{"formula": "(102)-oriented HgBeTe2 surface", "sg": "I-42d, No. 122", "xc": "r²SCAN+rVV10", "surface energy γ [J/m²]": 0.39}
{"formula": "CuZr4S8", "sg": "P3m1, No. 156", "xc": "r²SCAN", "energy width ΔE of the transparent range above the lowest plasmon resonance [eV]": 0.89, "width of the energy window where the principal components of Re ε differ in sign [eV]": 0.35, "chroma C*": 10, "L*": 66, "a*": -3, "CIELAB b*": 9}
{"formula": "ZnGa4As4S", "sg": "R3m, No. 160", "xc": "HSE", "calculated minimum direct energy gap [eV]": 1.43, "calculated electronic band gap Eg with SOC included [eV]": 1.31}
{"formula": "Mn4RuAl5", "sg": "P4/m", "case": "(310) surface", "xc": "r²SCAN", "E_vac − EF [eV]": 4.53}
{"formula": "bcc niobium", "xc": "r²SCAN", "cell volume per atom [Å3/atom]": 18.0, "measured": "volume = 17.98 Å³/atom (diffraction)"}
{"formula": "Mn4H7", "sg": "P-43m, No. 215", "xc": "HSE", "calculated energy gap [eV]": 0.00}
{"formula": "Ca2CoTaO6", "sg": "P2_1/c, No. 14", "xc": "r²SCAN+U", "calculated minimum direct energy gap [eV]": 2.54}
{"formula": "AgCu2TaS4", "sg": "P-42m, No. 111", "xc": "r²SCAN", "ΔEf [eV per atom]": -0.68}
{"formula": "(103)-oriented MgZnSn2As4 surface", "sg": "I-4, No. 82", "xc": "r²SCAN+rVV10", "surface energy γ [J/m²]": 0.85}
{"formula": "Pm2S3 (promethium(III) sulfide)", "sg": "R-3c, No. 167", "xc": "r²SCAN", "ΔEf [eV per atom]": -2.34}
{"formula": "Mn3Sn2", "sg": "Pnma, No. 62", "xc": "r²SCAN", "remark": "the magnetic order is undecided", "maximum on-site magnetic moment [Bohr magnetons]": 3.72, "saturation magnetisation μ_0M_s [T]": 1.34, "spin polarization ratio at the Fermi energy (absolute value) [%]": 51, "magnetic energy difference ΔE = E_other − EFM (lowest-energy other order) [meV per magnetic atom]": 2, "measured": "ordered moment = 2.3 μB (powder, for Mn, neutron diffraction at low temperature)"}
{"formula": "Ti5CuSb3", "sg": "P6_3/mcm, No. 193", "xc": "the Boltzmann equation for a metal (on r²SCAN's electron-phonon coupling, with PBEsol's spin-orbit correction)", "electron MFP at 300 K (r²SCAN, incl. SOC correction if any) [nm]": 5.1, "ρph(300 K) from r2SCAN with any SOC correction [μΩ·cm]": 48.66, "line resistivity at 8 nm linewidth and 300 K (square cross-section, r2SCAN with any spin-orbit coupling correction) [μΩ·cm]": 43.0, "Drude relaxation time at 300 K [fs]": 15.5, "resistivity along the most resistive direction divided by that along the least resistive (r²SCAN, any spin-orbit correction included)": 2.28, "minimum over directions of the phonon-limited resistivity ρ at 300 K (r2SCAN, with SOC correction if any) [μΩ·cm]": 30.45}
{"formula": "Zn2GaO2N", "sg": "P6_3mc, No. 186", "case": "window: 150 450", "xc": "HSE", "HSE06 frequency of the most intense Raman mode in the 150–450 cm⁻¹ range [1/cm]": 250, "Raman scattering efficiency of the strongest peak in the 150–450 cm⁻¹ range (HSE06) [10⁻⁹ per cm and steradian]": 13.7, "HSE06-calculated total Raman efficiency S_tot in the 150–450 cm⁻¹ window without LO lines [10⁻⁹ per cm and steradian]": 20.1, "Raman area ratio A_peak/A_total (strongest peak within 150–450 cm⁻¹ over full spectrum, HSE06) [%]": 12, "highest Γ-point phonon frequency without LO–TO splitting (HSE06) [1/cm]": 638}
{"formula": "NiGeO3", "sg": "R3c, No. 161", "xc": "r²SCAN+U", "crystal density [g/cm³]": 6.30, "formation energy ΔEcp relative to the most competing phases [meV per atom]": 85}
{"formula": "(10-10)-oriented Hf6NiTe2 surface", "sg": "P-62m, No. 189", "case": "no spin", "xc": "r²SCAN", "E_vac − EF [eV]": 3.86}
{"formula": "Zn3BeO4", "sg": "I-42m, No. 121", "xc": "HSE", "calculated minimum direct energy gap [eV]": 3.38}